Within PW91, antifluorite Li2Te in Fm-3m (at 4.5 GPa) is found to have a calculated band gap of 2.3 eV.
BaHgO2 in R-3m was studied in PBE0@PBE, where its calculated band gap equals 4.7 eV.
cubic barium metastannate (at 5 GPa) was studied in HSE06@PBE, where its calculated band gap equals 3.0 eV. When BaSnO3 (cubic perovskite, Pm-3m) at ambient pressure is measured, the band gap is 3.17 eV (single crystal, 5 K, optical absorption).
Within WC, EuGe2-type calcium disilicide in P-3m1 is found to have a calculated band gap of 0.0 eV. When CaSi2 (Cc type, tetragonal) is measured, the band gap is 0 eV (a metal, no gap).
Within DFT-PBE, rhombohedral tetraaluminium tricarbide in R-3m is found to have a calculated band gap of 1.3 eV. Measurements on it find a band gap of 2.0 eV (approximate value).
Within DFT (LDA), SiTaC2 in R-3m is found to have a calculated band gap of 0.0 eV.
Within DFT (LDA), Ca3PCl3 in Pm-3m (+3% biaxial strain in the (001) plane) is found to have a calculated band gap of 1.6 eV.
rock-salt titanium(III) nitride in Fm-3m (at 4.5 GPa) was studied in DFT-PBE, where its calculated band gap equals 0.0 eV. Experimentally, TiN (rock-salt (B1), Fm-3m) at ambient pressure has a band gap of 0 eV (a metal, no gap).